First-principles data

We ran PBEsol on L21 Ni$_{2}$MnSn (+0.8% (111) biaxial strain) and found that its V/N is 13.4 A^3/atom. In experiments on unstrained Ni2MnSn (Fm-3m), the volume is 13.85 Å³/atom (diffraction).

We ran PBE on TaNb$_{2}$N$_{3}$ (Immm, No. 71) and found that its V/N is 10.8 A^3/atom.